- WMoS2Se2 (space group No. 6), two-dimensional (2D) nanosheet, 2-layer stack: PBE+D3(BJ) ionization potential 5.1 eV
- InAlAsSb(11-20) slab (space group No. 160), 6.5 Å thick: revPBE+D3 ionization potential 4.7 eV
- Ga2SeS (space group No. 156), two-dimensional (2D) nanosheet, 2-layer stack: PBE+D3(BJ) ionization potential 5.6 eV
- ZrO2(100) slab (space group No. 137), 7.2 Å thick: DFT-LDA ionization potential 6.3 eV
- zinc blende GaP(110) slab (space group No. 216), 11.7 Å thick: DFT (PBEsol) ionization potential 5.2 eV [lab value: ionisation energy 6.01 eV ((110) face)]
- Ruddlesden–Popper Cs2CdCl4(100) slab (space group No. 139), 13.4 Å thick: HSE06 hybrid DFT ionization potential 6.9 eV
- Cd5S4Se(11-20) slab (space group No. 160), 6.3 Å thick: DFT (PBE) ionization potential 5.8 eV
- zinc blende InP(110) slab (space group No. 216), 10.4 Å thick: HSE06@PBE ionization potential 5.6 eV [lab value: ionisation energy 5.85 eV ((110) face, photoemission)]
- hexagonal InGaO3 (space group P63/mmc), (10-10) surface, 11.4 Å film: DFT (PBE) ionization potential 5.9 eV
- In2GaAl2P5(11-20) slab (space group No. 160), 4.0 Å thick: DFT-LDA ionization potential 5.9 eV
- Bi3SbTe6 (space group No. 8), two-dimensional (2D) nanosheet, 2-layer stack: DFT-LDA ionization potential 5.1 eV
- BaS, (110)-oriented film, ca. 11 Å thick: PW91 ionization potential 3.6 eV
- InGa2Al3Te6, neutral vacant tellurium site (next to 3 Al) in a sheet, supercell of 36 atoms: HSEsol (remark: doubtful) ionization potential 5.4 eV
- B1 AlN(001) slab, 22.2 Å thick: PBE+D4 ionization potential 4.8 eV [lab value: AlN (P63mc): ionisation energy 9.5 eV (air-exposed epitaxial film, unchanged after sputter and anneal, synchrotron ARUPS)]
- Cr2Br5Cl, two-dimensional (2D) nanosheet: DFT (PBEsol) (remark: doubtful) ionization potential 6.2 eV
- α-quartz SiO2 (space group P3221), (0001) surface, 9.2 Å film: DFT (PBEsol) ionization potential 8.4 eV [lab value: SiO2 (amorphous): ionisation energy 9.4 eV]
- cubic HgTe(110) slab (space group No. 216), 7.1 Å thick: DFT (PBE) ionization potential 5.0 eV [lab value: HgTe (F-43m): ionisation energy 5.5 eV (photoelectric threshold)]
- In2Te5 (space group No. 36), two-dimensional (2D) nanosheet, number of layers: 1: PBEsol+D3 ionization potential 4.9 eV
- AlGaN2(100) slab (space group No. 115), 14.1 Å thick: DFT (PBE) ionization potential 5.6 eV
- BaZnF4(010) slab (space group No. 36), 14.6 Å thick: r²SCAN+D3(BJ)-ATM ionization potential 7.6 eV
- SnGeO4 (space group I-4m2), (100) surface, 3.9 Å film: r2SCAN meta-GGA ionization potential 8.0 eV
- ZrS3, two-dimensional (2D) nanosheet: DFT (PBEsol) ionization potential 5.9 eV
- Ga8Se7S (space group No. 8), two-dimensional (2D) nanosheet, number of layers: 1: PBE+D3(BJ) (remark: doubtful) ionization potential 5.9 eV
- TaVO5 (space group P21/m), (010) surface, 9.3 Å film: DFT (PBEsol) ionization potential 6.4 eV
- β-Si3N4(0001) slab, 7.3 Å thick: HSEsol ionization potential 6.7 eV
- Sc2OSeTe(11-20) slab (space group No. 160), 3.7 Å thick: DFT (PBEsol) ionization potential 5.6 eV
- H2Al2SO3, neutral Al vacancy (4-fold site) in a sheet, 32-atom cell: HSE06@PBE ionization potential 6.8 eV
- Nb2O5(010) slab (space group No. 59), 12.9 Å thick: DFT (PBEsol) ionization potential 5.8 eV [lab value: Nb2O5 (phase not stated): ionisation energy 7.79 eV]
- As2Se3, two-dimensional (2D) nanosheet: HSEsol ionization potential 5.5 eV
- W4TeSe7, two-dimensional (2D) nanosheet: DFT (PBEsol) (remark: doubtful) ionization potential 4.9 eV
- zinc blende GaSb(110) slab (space group No. 216), 8.8 Å thick: SCAN ionization potential 4.7 eV [lab value: ionisation energy 4.76 eV (single crystal, (110) face, photoelectric threshold)]
- WMoS3Se (space group No. 8), two-dimensional (2D) nanosheet, 2-layer stack: r2SCAN meta-GGA (remark: doubtful) ionization potential 5.0 eV